compound & space group & case & method & remark & average volume per atom [A^3/atom] & experiment \\
\hline
NiGeAs & F-43m & - & PBEsol & - & 16 & - \\
Cs$_2$Au$_2$Br$_5$Cl & Fmm2, #42 & +1.5% biaxial strain in the (001) plane & PET-OMat-S (machine-learned potential) & - & 38 & - \\
Cu & Fm-3m & - & PBE & - & 12 & volume = 11.79 Å³/atom (293 K, diffraction) \\
hafnium titanium niobium nitride HfTi$_2$NbN$_4$ & P2/m, #10 & - & PW91 & - & 11 & - \\
P$_2$Se$_5$ & Fdd2, #43 & - & PET-OMAD-S (machine-learned potential) & - & 28 & P2Se5 (P21/c): volume = 26.97 Å³/atom (295 K, diffraction) \\
tungsten molybdenum nitride W$_3$Mo$_5$N$_8$ & Cm, #8 & - & PET-MAD-S 1.6 (machine-learned potential) & - & 10 & - \\
Cu3Au-type MnNi$_3$ & - & - & TPSS & - & 11 & volume = 11.60 Å³/atom (diffraction) \\
tin germanide SnGe & R$\bar{3}$m, #166 & - & r²SCAN & - & 29 & - \\
hafnium zirconium oxide HfZr$_3$O$_8$ & P$\bar{4}$m2, #115 & - & r²SCAN & - & 11 & - \\
GaAlAsSb & P3m1 & +2.4% uniaxial strain along [1-100] & PET-MAD-S 1.6 (machine-learned potential) & - & 26 & - \\
intermetallic FeCoNi$_2$ & F$\bar{4}$3m, #216 & - & PBE & - & 11 & - \\
SnZrTi2O8 & Pmm2 & at 9 GPa & SevenNet-l3i5 (machine-learned potential) & - & 10 & - \\
vacancy-ordered double perovskite Cs$_2$SnCl$_6$ & - & +0.8% uniaxial strain along [001] & PBEsol & - & 31 & unstrained Cs2SnCl6 (Fm-3m): volume = 30.97 Å³/atom (diffraction) \\
intermetallic Ta$_3$Nb$_2$Ru$_5$ & P4/mmm, #123 & - & PET-MAD-S 1.6 (machine-learned potential) & doubtful: it relaxed to a cell whose proportions differ from the given one's by over 8% & 16 & - \\
TaNbN2 & P-6 & - & PET-OMAD-S (machine-learned potential) & - & 11 & - \\
cadmium platinum hydride CdPtH$_6$ & R$\bar{3}$, #148 & at 6 GPa & PBEsol & - & 8 & - \\
W6Cr7 & R-3m & +1.5% biaxial strain in the (0001) plane & PET-OMat-S (machine-learned potential) & - & 14 & - \\
tantalum niobium carbide TaNbC$_2$ & P4/mmm, #123 & +1.5% biaxial strain in the (110) plane & LDA & - & 11 & - \\
lead manganese cadmium oxide Pb$_2$MnCdO$_4$ & P4/mmm, #123 & - & PBE & - & 17 & - \\
MnP-type CoAs & - & - & PET-OMat-S (machine-learned potential) & - & 13 & volume = 13.52 Å³/atom (diffraction) \\
In3GaAs4 & R3m & - & PET-OMat-S (machine-learned potential) & - & 28 & - \\
Ga$_6$PAs$_2$Sb$_3$ & Pm, #6 & +0.5% uniaxial strain along [010] & PBEsol & - & 25 & - \\
lead zinc sulfide PbZnS$_2$ & R3m, #160 & - & PET-OMat-S (machine-learned potential) & - & 27 & - \\
Sn$_3$Si$_4$C$_5$Ge$_2$ & Cm, #8 & -1.6% biaxial strain in the (001) plane & PBEsol & - & 15 & - \\
Sn$_3$S$_5$Se & P3m1, #156 & +2% uniaxial strain along [11-20] & PBE+D3 & - & 24 & - \\
ruthenium cobalt platinum silicide Ru$_2$CoPtSi$_8$ & R$\bar{3}$m, #166 & - & PBEsol & - & 15 & - \\
FeSb$_2$S$_4$ & Pnma, #62 & - & r²SCAN & doubtful & 20 & volume = 21.77 Å³/atom (diffraction) \\
TiHfO4 & Cmmm & - & PBE+U & - & 12 & - \\
HfCo$_2$GeSi$_4$ & Pm, #6 & - & SevenNet-0 (machine-learned potential) & - & 15 & - \\
intermetallic In$_3$Ga & Cmmm, #65 & - & PET-OMat-S (machine-learned potential) & - & 25 & - \\
Ca$_2$WTeO$_8$ & I$\bar{4}$, #82 & - & PBEsol & - & 13 & - \\
tungsten sulfide WS$_2$ & P6$_3$/mmc, #194 & - & PET-MAD-S 1.6+D3(BJ) (machine-learned potential) & - & 18 & volume = 17.68 Å³/atom (diffraction) \\